DFT results

Ag3Zr2F14 [C2/m] was studied in DFT (PBE), where its calculated band gap equals 0.37 eV.

Within r2SCAN+rVV10, Ta3I6Br [I4/m] is found to have a calculated band gap of 1.01 eV.

RbNaSiF6 [F-43m] was studied in DD-r2SCANH with spin-orbit coupling, where its calculated band gap equals 14.15 eV.

Within r2SCAN meta-GGA, CaFe2AsP [P4/mmm] is found to have a calculated band gap of 0.00 eV.

Within HSE06 hybrid DFT, ZnBe4O5 [Cmc2_1] is found to have a calculated band gap of 6.63 eV.

Within HSE06 hybrid DFT, ordered CsI0.25Cl0.75 [P4/mmm] is found to have a calculated band gap of 4.76 eV.

Li2PtO2 [Immm] was studied in HSE06 hybrid DFT, where its calculated band gap equals 3.58 eV.

Within HSE06 hybrid DFT, PtIn2I8 [C2/m] is found to have a calculated band gap of 2.50 eV.

SrPdF6 [R-3] was studied in r2SCAN+rVV10, where its calculated band gap equals 2.70 eV.

Within r2SCAN meta-GGA, gamma-lithium metaborate is found to have a calculated band gap of 8.14 eV. When LiBO2 (P21/c) is measured, the optical gap is 7.56 eV (vacuum-UV transmission cutoff).

Within HSE06 hybrid DFT, Rb2PdAs2 [Cmcm] is found to have a calculated band gap of 1.57 eV.

mercury chromium selenide [Fd-3m] was studied in HSE06 hybrid DFT, where its calculated band gap equals 0.45 eV. In experiments on it, the band gap is 0.84 eV (spinel, 300 K, optical measurements).

Within DFT (PBE), K2Cu2ZrS4 [P4_2/mcm] is found to have a calculated band gap of 1.98 eV.

Within DFT (PBE), TlI [Cmcm] is found to have a calculated band gap of 2.18 eV. Measurements on TlI (Cmcm) find a band gap of 2.79 eV.

CsCu2IBr2 [P2_1/m] was studied in HSE06 hybrid DFT, where its calculated band gap equals 3.30 eV.

Within DFT (PBE), Pt8Pb [I4/mmm] is found to have a calculated band gap of 0.00 eV.

Within HSE06 hybrid DFT, NaAlGe2O6 clinopyroxene is found to have a calculated band gap of 5.37 eV.

Within r2SCAN0, Cs3LaCl6 [R3] is found to have a calculated band gap of 7.51 eV.

LiScS2 [R-3m] was studied in HSE06 hybrid DFT, where its calculated band gap equals 2.48 eV.

Ba2NdBiO6 [C2/m] was studied in r2SCANh (remark: 4f levels left out), where its calculated band gap equals 3.50 eV.

lithium disulfide [I4/mcm] was studied in HSE06 hybrid DFT, where its calculated band gap equals 2.63 eV.

Co5O8 [Cmc2_1] was studied in r2SCAN+U, where its calculated band gap equals 0.86 eV.

Within DD-r2SCANH, AlSi4C4N [R3m] is found to have a calculated band gap of 2.52 eV.

Within r2SCAN meta-GGA, La2YbScO6 [P21/c] is found to have a calculated band gap of 0.97 eV.

CaTh2I6 [C2/m] was studied in HSE06 hybrid DFT, where its calculated band gap equals 0.80 eV.

potassium tetrachlorogallate [I-4] was studied in HSE06 hybrid DFT, where its calculated band gap equals 6.07 eV.

Within HSE06 hybrid DFT, Rb2ZnCrF6 [P4/mmm] is found to have a calculated band gap of 3.34 eV.

Within DFT (PBEsol), ordered Ta0.5Nb0.5N [I-42m] is found to have a calculated band gap of 0.00 eV.

TiMnP [P-62m] was studied in r2SCAN meta-GGA, where its calculated band gap equals 0.00 eV.

Within DFT (PBE), Rb2Au3 [Immm] is found to have a calculated band gap of 0.00 eV.

Within HSE06 hybrid DFT, CaAgF4 [I4/mcm] is found to have a calculated band gap of 3.20 eV.

Within r2SCANh, Sr2SiS4 [P2_1/m] is found to have a calculated band gap of 4.02 eV. As measured, Sr2SiS4 (P21/m) has an optical gap of 4.35 eV (roughly, the onset of absorption, at an unstated temperature, by diffuse reflectance, on a powder).